DFT results

Calculations on triclinic ScP3O9 in No. 2 with r²SCAN yield an atomic volume of 15 Å^3/atom. When ScP3O9 (I-43d) is measured, the volume is 14.24 Å³/atom (diffraction). With r²SCAN, we obtain for tetragonal Ti3NiZn2 in No. 123 an atomic volume of 15 Å^3/atom. Calculations on orthorhombic MgF2 in No. 61 with r²SCAN yield an atomic volume of 10 Å^3/atom. In experiments on MgF2 (P42/mnm), the volume is 10.88 Å³/atom (diffraction). Calculations on YNi2B2 in C2/c with r²SCAN yield an atomic volume of 12 Å^3/atom.